Calculated properties

We ran GGA-PBEsol on Ni5LiP (P4/mmm) and found that its V/N is 11 Å3/atom.

We ran PET-OMat-S+D3(BJ) (machine-learned potential) on cubic ZnS and found that its V/N is 19 Å3/atom. As measured, it has a volume of 19.09 Å³/atom (diffraction).

When SnO (Pmn2_1) is calculated with r2SCAN+D3(BJ), the V/N is 19 Å3/atom. When SnO (P4/nmm) is measured, the volume is 18.13 Å³/atom (296 K, diffraction).

When C2H6IAs (Pbca) is calculated with HSE06+D3, the V/N is 15 Å3/atom.

We ran GGA-PBEsol on Fe13Ge3 (Pm-3m) (+1.5% biaxial strain in the (001) plane) and found that its V/N is 11 Å3/atom.

When NbTaAs2 (P3m1) is calculated with GGA-PBEsol, the V/N is 18 Å3/atom.

We ran GGA-PBEsol on Cu2PtAg (P2/c) (-1% biaxial strain in the (001) plane) and found that its V/N is 14 Å3/atom.

When Al8As3Sb5 (R3m) is calculated with HSE, the V/N is 27 Å3/atom.